Hf1 O8 Ti1 Zr2 (Amm2) | GGA-PBEsol | volume 10.7 Å³ per atom
zirconium monochloride (R3̄m) | DFT-LDA | volume 21.1 Å³ per atom [experiment: volume 22.37 Å³/atom (diffraction)]
N3 Nb1 Ti2 (Cmcm) | MACE-MPA-0 (machine-learned potential) | volume 10.0 Å³ per atom
In1 N3 Sc2 (P3̄m1) | GGA-PBE | volume 11.9 Å³ per atom
Ba2 O6 Ru1 Ta1 (P4/mmm) | GGA-PBEsol | volume 13.2 Å³ per atom
N1 Zr2 (P4₂/mnm), uniaxial [001] strain of +3.6% | GGA-PBEsol | volume 16.0 Å³ per atom
Al6 Mo1 Nb1 (P6̄m2) | MACE-MPA-0 (machine-learned potential) | volume 15.3 Å³ per atom
Hf3 In1 N4 (Pm3̄m) | r²SCAN | volume 12.0 Å³ per atom
Pb2AlNbO6 (P4/mmm), -1% biaxial strain in the (100) plane | GGA-PBE | volume 12.4 Å³ per atom
2H-aluminum nitride, uniaxial [112̄0] strain of +2.4% | PET-OMat-S+D3(BJ) (machine-learned potential) | volume 10.5 Å³ per atom [experiment: unstrained AlN (P63mc): volume 10.43 Å³/atom (diffraction)]
Mg2 O3 Zn1 (P3̄m1), biaxial ε_∥ = +1.5%, (0001) plane | rigid-ion Morse (force field) | volume 9.6 Å³ per atom
beta-Si3N4 (P63/m), started as P63/m | GFN1-xTB (tight binding) | volume 11.3 Å³ per atom [experiment: volume 10.42 Å³/atom (diffraction)]
L10 CoPd | GGA-PBE | volume 13.3 Å³ per atom
Cl8 Li6 Mn1 (Fm3̄m) | r²SCAN | volume 18.0 Å³ per atom
Mn2 Mo1 Pt1 (F4̄3m) | GGA-PBEsol | volume 13.7 Å³ per atom
Eu1 Pd1 Si3 (Cmmm) | PBE+U | volume 19.4 Å³ per atom